crystal, symmetry, system, experimental value, functional, remark, result
Nb5WC3, P3m1, -, -, r2SCAN+rVV10, -, density of states N(E) averaged over approximately EF ± 0.4 eV 0.389 states/eV per atom
Ti5IrGa2, I4/mmm, "(100) surface, 6.8 Å film", -, hybrid DFT (HSE06), -, density of states N(E) averaged over approximately EF ± 0.2 eV 0.651 states/eV per atom
ordered Mg₀.₂Zn₀.₈O, No. 71, "(010) slab, 8.5 Å film", -, hybrid DFT (HSE06), -, γ_surf 0.7 J/m^2
Au5In2, C2/c, "(110) surface, 9.6 Å film", -, DFT (PBEsol), -, density of states N(E) averaged over approximately EF ± 0.2 eV 0.332 states/eV per atom
TiW2Al9, Fmmm, -, -, hybrid DFT (HSE06), -, cell volume per atom 15 A^3/atom
Na₃GaI₄, No. 139, -, -, hybrid DFT (HSE06), -, theoretical Eg^dir 2.765 eV
Sc₂Bi₂Sb₂Te₉, No. 8, "sheet, 1 layer", -, N12, doubtful: it includes the strain energy of another functional's geometry, E_form -0.5 eV atom⁻¹
Mg4Sc5Ni, P4/mmm, "(101) surface, 12.6 Å film", -, DFT (PBEsol), -, density of states N(E) averaged over approximately EF ± 0.2 eV 1.153 states/eV per atom; spin polarisation near the Fermi level 11.81 %; maximum atom-resolved spin moment 0.343 μB
ordered Hf₀.₅Ti₀.₅SeTe, No. 156, -, -, SCAN+rVV10, -, density of states N(E) averaged over approximately EF ± 0.4 eV 0.369 states/eV per atom
Pd₃Cu, No. 194, "(0001) slab, 4.4 Å film", -, DFT (r2SCAN), -, γ_surf 1.5 J/m^2
Co₃Pt₂Ni₃, No. 47, -, -, EAM (force field), -, cell volume per atom 12 A^3/atom
AgIn3As2S2, P-4m2, "Se substituting for As, 1 in 8", -, PET-OMat-S (machine-learned potential), -, energy of substitution -0.4 eV
Zr2InN, P63/mmc, "P substituting for N, 1 in 8", -, DFT (r2SCAN), -, lattice constant a 3.338 Å; lattice constant c 14.91 Å; average nearest-neighbor distance at the 6-coordinate dopant site 2.445 Å; relative change in volume per atom 2.909 %
Nb9Pd25Ge2, C2, far pair, -, hybrid DFT (HSE06), -, density of states N(E) averaged over approximately EF ± 0.4 eV 0.454 states/eV per atom
ordered Cd₀.₂Hg₀.₂Zn₀.₆Te, No. 8, "(010) slab, 8.8 Å film", -, HSE12s, -, theoretical Eg^dir 2.245 eV
YInO₃ (yttrium indate), No. 185, "Fe substituting for In (Fe_{In}), 1 in 6", -, hybrid DFT (HSE06), -, energy of substitution -0.4 eV
Sn₅Si₇, No. 25, -, -, DFT (r2SCAN), -, lattice constant a 4.160 Å; b-axis lattice constant 4.163 Å; lattice constant c 17.86 Å
FePd3, I4/mmm, "neutral Pd vacancy (site 1 of 2), 32-atom cell, Fe-rich", -, MACE-MPA-0 (machine-learned potential), -, defect formation energy 1.1 eV
Sr₂ZnO₃, No. 15, "(001) slab, 5.9 Å film", -, DFT (PBEsol), -, theoretical band gap 2.0 eV
CdCl₂ (cadmium dichloride), No. 166, "sheet, 3 layers", -, r2SCAN+D3(BJ), -, ionisation energy 8.3 eV
RbO₈, No. 123, "neutral H interstitial (Hᵢ), 36-atom cell, O-rich", -, r2SCAN+D3(BJ), "doubtful: a missing or small moment may come from starting with too little spin, or none", defect formation energy 2.7 eV
Pr₂O₂Te (praseodymium oxytelluride), No. 139, -, "a = 4.056, c = 12.858 Å (diffraction)", DFT (PBEsol), -, lattice constant a 3.962 Å; lattice constant c 12.64 Å; crystal density 7.387 g/cm³; mean NN distance 2.528 Å; shortest interatomic distance d_min 2.301 Å
HfVSi2O7, C2, "Se substituting for O (site 1 of 4), 1 in 21", -, r2SCAN+D3(BJ)-ATM, -, energy of substitution 5.7 eV
CoPt2, P-62m, "(10-10) surface, 12.6 Å film", -, PBEsol+DMFT, -, maximum PM-phase persistent d-shell moment 1.709 μB; max. instantaneous d moment 1.953 μB
ScAu₄, No. 87, "(001) slab, 8.1 Å film", -, DFT (r2SCAN), -, mean NN distance 2.830 Å; geometric slab thickness excluding atomic radii 6.098 Å; shortest interatomic distance d_min 2.816 Å
RbLiCrO₄, No. 173, "Hg substituting for Li (Hg_{Li}), 1 in 6", -, DFT-LDA, doubtful: it includes the strain energy of another functional's geometry, energy of substitution 4.7 eV
Ti₄IrCo, No. 123, -, -, HISS, -, density of states N(E) averaged over approximately EF ± 0.2 eV 0.423 states/eV per atom; spin polarisation near the Fermi level 7.40 %; maximum atom-resolved spin moment 1.664 μB
La₃Cu₂Zn, No. 123, "(110) slab, 7.7 Å film", -, HISS, -, work function 3.0 eV
BaZn2AlSn, I4mm, -, -, DFT (PBEsol), -, E_form -0.3 eV atom⁻¹
Hf3C, P6322, -, -, SevenNet-l3i5 (machine-learned potential), -, E_form -0.6 eV atom⁻¹
Cs₂Rh₂NiS₄, -, "(110) film, about 8 Å thick (on the ordered crystal's own axes), with Se for the outermost S", -, DFT (r2SCAN), -, theoretical band gap 0.0 eV
BiSbAsP, No. 1, -, -, vdW-DF2, doubtful: it includes the strain energy of another functional's geometry, "E_mix (ref. BiSbAs₂ and BiSbP₂, both Pm) 2.106 meV/atom"